First-principles data

- SnHgSeTe, 2D sheet, both in-plane lattice constants changed by +1.5%: DFT-PBEsol mean nearest-neighbor separation 2.769 angstrom, z<sub>max</sub> − z<sub>min</sub> of the atomic positions 4.900 angstrom, shortest Te–neighbor distance in the first coordination shell 2.723 angstrom, first-shell Te bond distance (max.) 2.723 angstrom
- Li2BiNbO6 [R3], +2% biaxial strain in the (10-10) plane: DFT-PBE (remark: doubtful) average electron effective mass 0.82 m_e
- Ge<sub>2</sub>As<sub>2</sub>STe<sub>4</sub> [Cm]: DFT (LDA) E<sub>form</sub> -0.04 eV/atom
- CdZnV2O7 [C2], +2.25% biaxial strain in the (001) plane: DFT (LDA) V/N 12.6 A^3/atom
- Fe6PtGe [P4/mmm], -2.4% uniaxial strain along [001], other dimensions held: SevenNet-l3i5 (machine-learned potential) (remark: doubtful: it relaxed to a cell whose proportions differ from the given one's by over 8%) E<sub>strained</sub> − E<sub>unstrained</sub> 4.087 meV/atom, uniaxial stress (tension positive) -4.355 GPa
- gold gallium bromide AuGaBr<sub>4</sub> [Cmmm]: PBE+D3(BJ) mean nearest-neighbor separation 2.610 angstrom, cell length a 8.850 angstrom, lattice constant b 9.782 angstrom, lattice parameter c 3.867 angstrom, first-shell ⟨d⟩ at the Br site 2.611 angstrom
- ordered Ge<sub>0.5</sub>Si<sub>0.5</sub>O<sub>2</sub> [Imm2]: HSEsol calculated energy gap 6.17 eV
- GaAlP2 [P-4m2], +0.5% biaxial strain in the (001) plane: DFT-PBE strain perpendicular to the (001) plane -0.456 %
- ordered Mg<sub>0.5</sub>Cd<sub>0.5</sub>F<sub>2</sub> [Cmmm], (010) in-plane biaxial strain of -3%: DFT-PBE V/N 13.0 A^3/atom
- calcium cadmium antimonide Ca<sub>2</sub>CdSb [Amm2]: DFT (LDA) (remark: without LO-TO splitting) highest optical phonon frequency at Γ 183 cm^-1
- MgLi<sub>2</sub> intermetallic [Fd-3m]: PET-MAD-S 1.6 (machine-learned potential) lowest zone-center optical phonon frequency (negative if imaginary) 100.2 cm^-1
- LuAuSn intermetallic [P6<sub>3</sub>mc], under 4.5 GPa pressure: DFT-PBEsol calculated energy gap 0.00 eV
- magnesium manganese oxide Mg<sub>3</sub>MnO<sub>4</sub> [C2/m], +1.5% uniaxial strain parallel to [001]: DFT-r2SCAN net magnetization 0.00 μB/atom
- Ge4S5Se2Te [Cm]: DFT-PBEsol ρ<sub>calc</sub> 4.867 g cm⁻³, mean nearest-neighbor separation 2.456 angstrom, cell length a 11.81 angstrom, lattice constant b 7.106 angstrom, lattice parameter c 7.172 angstrom, angle β between the conventional lattice vectors a and c 123.4 °
- zinc gold aluminum oxide ZnAuAlO<sub>4</sub> [R3m], under 16 GPa pressure: DFT-PBEsol calculated energy gap 0.00 eV
- Sn<sub>4</sub>Ge<sub>3</sub>Si<sub>5</sub> [Cm]: GFN1-xTB (tight binding) lowest zone-center optical phonon frequency (negative if imaginary) -36.14 cm^-1
- ordered MnPS<sub>1.5</sub>Se<sub>1.5</sub> [Cm], (001) in-plane biaxial strain of -1%: LDA+U largest atomic spin magnetic moment 4.283 μ_B; vs experimental value: unstrained MnPS1.5Se1.5 (alloy, layered rhombohedral, MnPSe3 type, R-3): ordered moment 4.37 μB (for Mn, 15 K, neutron magnetic PDF)
- Si2CGe [R3m], +3% biaxial strain in the (0001) plane: PET-OMat-S (machine-learned potential) E<sub>strained</sub> − E<sub>unstrained</sub> 18.02 meV/atom, average in-plane normal stress (+ tensile, − compressive) 5.807 GPa
- TaWSSe<sub>3</sub> [Pm]: PBE+D3(BJ) calculated energy gap 0.00 eV
- ordered Hf<sub>0.25</sub>Zr<sub>0.5</sub>Ti<sub>0.25</sub>O<sub>2</sub> [Pm]: DFT-PBE calculated lowest direct bandgap 3.674 eV
- trigonal Se [P3<sub>2</sub>21]: LDA (VWN) (remark: doubtful: it includes the strain energy of another functional's geometry) energy difference ΔE with respect to the P3121 phase 0.03 meV/atom
- strontium barium rhodium oxide SrBaRhO<sub>4</sub> [I4mm], (001) in-plane biaxial strain of -2.4%: DFT-PBEsol strain perpendicular to the (001) plane 1.469 %
- Mo4As3P [C2], -0.5% biaxial strain in the (100) plane: DFT (LDA) cell length a 4.649 angstrom, lattice constant b 11.29 angstrom, lattice parameter c 4.611 angstrom, ρ<sub>calc</sub> 8.776 g cm⁻³, mean nearest-neighbor separation 2.466 angstrom, shortest Mo–neighbor distance in the first coordination shell 2.446 angstrom
- Hf<sub>2</sub>Mo<sub>2</sub>CN [Cmmm], (010) in-plane biaxial strain of +1%: DFT-PBE mean density of states in a window of roughly ±0.2 eV centred on E<sub>F</sub> 0.623 states/eV per atom
- Mg2ZnCl6 [C2/m], +2% biaxial strain in the (001) plane: HSE06@PBE calculated lowest direct bandgap 5.908 eV
- orthorhombic Cs2TaNbO6 [Pmm2, orthorhombic], under biaxial strain of -3.6% in the (001) plane: WC (remark: doubtful) hole eff. mass (directional harmonic avg.) 1.481 m_e
- ordered Hf<sub>0.5</sub>Zr<sub>0.5</sub>S<sub>2</sub> [Pmmn]: DFT-PBE ρ<sub>calc</sub> 5.338 g cm⁻³, mean nearest-neighbor separation 2.541 angstrom, cell length a 4.393 angstrom, lattice constant b 4.396 angstrom, lattice parameter c 12.82 angstrom, average distance from the S site to its 2 nearest neighbors 2.541 angstrom
- Rh: DFT-PBE K<sub>0</sub> 257 GPa; vs experimental value: bulk modulus 270.4 GPa (298 K, isothermal)
- LiNbO<sub>2</sub>S [Cc], (001) in-plane biaxial strain of +1.5%: SevenNet-0 (machine-learned potential) V/N 14.2 A^3/atom
- MnAu<sub>3</sub> intermetallic [Cmmm]: DFT-PBE (remark: not the ground state) net magnetization 1.06 μB/atom
- lanthanum tantalum oxide LaTa<sub>3</sub>O<sub>9</sub> [C2/m], -0.8% uniaxial strain parallel to [001]: DFT-PBEsol (remark: doubtful) hole eff. mass (directional harmonic avg.) 1.633 m_e
- Cu<sub>2</sub>Bi<sub>2</sub>PNCl<sub>2</sub> [R3m], under 1.5 GPa pressure: DFT (LDA) V/N 18.2 A^3/atom